Simulation summary

PBEsol run on ordered TlAgSe0.5S0.5 in I-4m2 (remark: doubtful: the gap is so narrow that the bands may be inverted) finished: CBM effective mass = 0.14 m₀
PET-OMat-S (machine-learned potential) run on PtCu6In in P-6m2 finished: cell volume per atom = 13.5 Å³ per atom
B1WC run on MgGaAlSe2TeS in P1, P1-ordered, unlike-pair fraction 100% finished: theoretical E_gap = 2.85 eV
r2SCAN run on SrCoPdO6 in P-31m, uniaxially strained by -1% along [0001] (remark: doubtful: two programs disagree under PBEsol) finished: net magnetic moment μ = 0.22 Bohr magnetons per atom
PBEsol run on rock-salt HgO in Fm-3m, at 16 GPa finished: cell volume per atom = 13.0 Å³ per atom; vs lab value: HgO (Imm2) at ambient pressure: volume = 16.13 Å³/atom (diffraction)
optB88-vdW run on HfZr3Sn2As2 in P3m1 (remark: doubtful: it includes the strain energy of another functional's geometry) finished: E_f = -0.72 eV atom⁻¹
rVV10 run on NiCO5 in P1, ↑↓↑↓ spin order finished: average distance from each atom to its closest neighbor = 1.373 Å
SevenNet-l3i5 (machine-learned potential) run on Co2Ni2GeSi in P4mm finished: E_f = -0.37 eV atom⁻¹
LDA run on VFeCoAg in Pmmm (remark: doubtful) finished: density of electronic states g(E) within roughly 0.2 eV on either side of the Fermi level = 0.799 states/eV per atom, mean Fermi speed = 2.004 10⁵ m/s, near-E_F spin polarization = -80.78 %, maximum local spin moment = 1.286 μB, MCA energy (positive for easy-axis anisotropy) = 0.002 meV/atom, E_MCA/V (easy axis positive) = 0.030 MJ/m³
r2SCAN run on KS in P63/mmc, initial structure: wurtzite finished: cell volume per atom = 41.0 Å³ per atom
WC run on ordered RuSi0.5Ge0.5 in P3m1 (remark: doubtful) finished: density of electronic states g(E) within roughly 0.4 eV on either side of the Fermi level = 0.218 states/eV per atom
PBEsol run on Ga2AlB2P5 in R3m, R3m-ordered, unlike-pair fraction 36% finished: cell volume per atom = 16.6 Å³ per atom
vdW-DF-cx run on NiTi in P-3 finished: theoretical E_gap = 0.00 eV; vs lab value: NiTi (phase not stated): band gap = 0 eV (metallic, no gap)
PBEsol0 run on ordered Ba2Cu2Te0.5S0.5Se2 in P-1 finished: theoretical E_gap = 2.38 eV
PET-OMat-S (machine-learned potential) run on Ni2In in Cmcm finished: cell volume per atom = 13.9 Å³ per atom; vs lab value: Ni2In (P63/mmc): volume = 13.56 Å³/atom (diffraction)
HSE06 run on CrPt2In in P4/mmm, (001) in-plane biaxial strain of +2.4%, no out-of-plane cell relaxation finished: theoretical E_gap = 0.00 eV
SOGGA run on AgCuAl2S4 in I-42m, pressurized to 15 GPa finished: CBM effective mass = 0.49 m₀
PBEsol run on cubic ScF3, ε = -3% along [110], all other strain components zero finished: wavenumber of the lowest-lying optical phonon at the Brillouin zone centre (negative if imaginary) = 98.75 cm⁻¹, average electronic part of the relative permittivity = 2.263, orientationally averaged refractive index in the long-wavelength limit = 1.504; vs lab value: unstrained ScF3 (Pm-3m): refractive index = 1.401 (at 589 nm)
HSE06 run on BaNaNiF6 in C2 finished: net magnetic moment μ = 0.11 Bohr magnetons per atom
r2SCAN-L run on CaScAu2Ge2 in P-3m1 (remark: doubtful: it includes the strain energy of another functional's geometry) finished: E_f = -0.64 eV atom⁻¹
LDA run on Ni3Sn4 in P-3m1 (remark: doubtful: the average over energy may be far from the value at the Fermi level itself, and can even change the other way) finished: density of electronic states g(E) within roughly 0.2 eV on either side of the Fermi level = 0.498 states/eV per atom
PBEsol run on MoNiCuAl in P4mm, -2% isotropic strain within the (100) plane finished: cell volume per atom = 12.4 Å³ per atom
r2SCAN run on NbRuFeIn in F-43m finished: theoretical lowest direct bandgap = 0.218 eV
MACE-MPA-0 (machine-learned potential) run on RuCo6Ag3 in P3m1, uniaxially strained by +2.4% along [1-100] finished: cell volume per atom = 13.7 Å³ per atom
HSE06 run on ZnCdSbN3 in Cm finished: theoretical E_gap = 1.04 eV
rev-vdW-DF2 run on PdSiSe3 in C2/m, uniaxially strained by +1% along [100] finished: CBM effective mass = 0.32 m₀
B3LYP run on LiLaNiSi in F-43m (remark: without LO-TO splitting) finished: highest phonon wavenumber at q = 0 (without LO–TO splitting) = 304 cm⁻¹
r2SCAN run on Ca2CuO3 in Immm, pressurized to 15 GPa finished: first-shell Ca bond distance (max.) = 2.407 Å, relative volume variation = -9.637 %
TM run on ordered Cd0.75Hg0.25S in R3m finished: E_onset (α = 10 μm⁻¹) = 2.406 eV, reflectance at 589 nm = 21.82 %, n at 589 nm = 2.707, 589 nm extinction coefficient = 0.329, n at 193 nm = 2.084, 193 nm extinction coefficient = 1.611
HSE06 run on K2NiF4-type Ca2GeO4, uniaxially strained by +1% along [110] finished: strain averaged over the two transverse directions = -0.213 %
HSE06 run on BaNiSe2O8 in R-3 (remark: doubtful: the result may have an error that comes from the set-up or the analysis) finished: optical transition energy (median) = 13.12 eV
r2SCAN+D3(BJ)-ATM run on C5H4N2O3Se2 in P-1 finished: theoretical E_gap = 2.29 eV